crystal & symmetry & system & method & remark & result & measured \\
\hline
LiHgPS4 & I-4, #82 & - & HSE06 & - & volume 23.7 Å³ per atom & - \\
NaAlGeSe4 & I-4, #82 & - & mBEEF & doubtful: it relaxed to a cell whose proportions differ from the given one's by over 8% & hole mass (harmonic mean over directions) 1.667 m_e & - \\
Sr2UCdO6 & Fm-3m, #225 & - & HSE06 & - & calculated band gap 3.70 eV & - \\
EuCu2Si2 & I4/mmm, #139 & at 4 GPa & PBEsol & - & change in volume -3.393 % & - \\
Fe2S3 & P-31c, #163 & - & BLYP & doubtful: the result may owe much to the strain of another method's geometry & net magnetic moment 0.36 μB per atom & - \\
AlBN2 & P-4m2, #115 & -3% biaxial strain in the (110) plane & HSE06@PBE & - & calculated band gap 3.80 eV & - \\
MgHgPt3Si & R3m, #160 & - & v2-sregTM & - & calculated band gap 0.00 eV & - \\
AgPtCu2 & P2/c & -1% biaxial strain in the (001) plane & r2SCAN & - & density of states within about 0.2 eV of the Fermi level 0.345 states/eV per atom; energy relative to the unstrained cell 2.615 meV/atom; mean in-plane stress, positive in tension -2.968 GPa & - \\
TaTi3C2Si2 & Pmm2, #25 & at 9 GPa & PBEsol & - & volume 12.9 Å³ per atom & - \\
TiW3C2N2 & P3m1, #156 & - & PBEsol & - & volume 10.1 Å³ per atom & - \\
NbMoSe4 & Pmma, #51 & - & r2SCAN & - & density of states within about 0.4 eV of the Fermi level 0.517 states/eV per atom & - \\
ordered TaW0.5Mo0.5Co4 & P3m1, #156 & - & PBEsol & - & net magnetic moment 0.06 μB per atom & - \\
Ta6VCrMn8 & I4/mmm & - & SCAN+rVV10 & doubtful: it includes the strain energy of another functional's geometry & formation energy -0.10 eV per atom & - \\
CaZnGe & P63/mmc, #194 & - & r2SCAN+SOC & - & formation energy -0.62 eV per atom & - \\
SrTiV2O8 & P-3m1, #164 & +3.6% biaxial strain in the (11-20) plane & HSE06 & - & volume 15.3 Å³ per atom & - \\
Ti2VSnSe8 & P3m1 & on the lattice of W2VSnSe8 & rev-vdW-DF2 & - & net magnetic moment 0.08 μB per atom & - \\
C5H4I2OS2 & C2/c, #15 & - & SevenNet-0+D3(BJ) (machine-learned potential) & - & lowest optical phonon at the zone centre (negative if imaginary) 26.55 cm⁻¹ & - \\
C6H6N2O4S & Cc, #9 & +2.25% shear strain between [001] and [010] & MACE-MPA-0+D3(BJ) (machine-learned potential) & doubtful: it relaxed to a cell whose proportions differ from the given one's by over 8% & energy relative to the unstrained cell 0.075 meV/atom; shear stress 0.090 GPa & - \\
NaNdO2 & R-3m, #166 & at 6 GPa & optPBE-vdW & doubtful: the run may have ended in a false, metastable or unconverged electronic or spin state & density of states within about 0.2 eV of the Fermi level 0.899 states/eV per atom; mean Fermi velocity 1.038 10⁵ m/s; spin polarisation near the Fermi level 100 % & - \\
ordered Ga0.5Al0.5As & P-4m2, #115 & +5.4% shear strain between [100] and [001] & GW (G₀W₀@PBE) & - & calculated band gap 1.44 eV & - \\
CoNi2Ga & P4/mmm, #123 & -3% biaxial strain in the (001) plane, other dimensions held & TM & - & net magnetic moment 0.49 μB per atom & - \\
Sc2Ti2O7 & Fd-3m, #227 & at 4 GPa & OFR2 & - & volume 10.4 Å³ per atom & - \\
SrO2 & I4/mmm, #139 & -2% uniaxial strain along [100] & r2SCAN+SOC & - & energy relative to the unstrained cell 2.664 meV/atom; uniaxial stress, positive in tension -3.039 GPa & - \\
C5N4 & R3c & +3% biaxial strain in the (11-20) plane, other dimensions held & HSE06+BSE & - & binding energy of the lowest direct exciton 3.483 eV; energy of the lowest bright exciton 5.401 eV; onset of strong absorption (10 per μm) 5.286 eV; reflectance at 589 nm 5.789 %; refractive index at 589 nm 1.634 & - \\
cubic antiperovskite Ca3GeO & Pm-3m & +1% biaxial strain in the (001) plane & r2SCAN & - & volume 21.3 Å³ per atom & unstrained Ca3GeO (Pm-3m): volume 21.14 Å³/atom (diffraction) \\
Mn3SO8 & P2, #3 & - & SevenNet-l3i5 (machine-learned potential) & not the ground state; without LO-TO splitting & highest zone-center phonon frequency 795 cm⁻¹ & - \\
Sb2SSe2 & P-3m1, #164 & - & HSE06+D3(BJ) & - & calculated band gap 0.39 eV & Sb2SSe2 (alloy, Pnma): band gap 1.25 eV (nanostructure, optical absorption) \\
Ta2Mo8AlNi & P-1, #2 & - & HSE06 & - & density of states within about 0.4 eV of the Fermi level 0.619 states/eV per atom & - \\
AsO2 & Pmna & - & vdW-DF-C09 & doubtful: it relaxed to a cell whose proportions differ from the given one's by over 8% & volume 13.9 Å³ per atom & AsO2 (Pnma): volume 13.63 Å³/atom (diffraction) \\
Ti3VO8 & Immm, #71 & -1.5% biaxial strain in the (100) plane & SevenNet-0 (machine-learned potential) & - & volume 10.4 Å³ per atom & - \\
ordered In0.2Al0.4Ga0.4Sb & Cc, #9 & - & r2SCAN & - & volume 30.3 Å³ per atom & - \\
Sc2RuNi & Fm-3m, #225 & - & r2SCAN & - & lattice constant a 6.349 Å; density 6.481 g/cm³; mean distance to the nearest neighbour 2.749 Å & - \\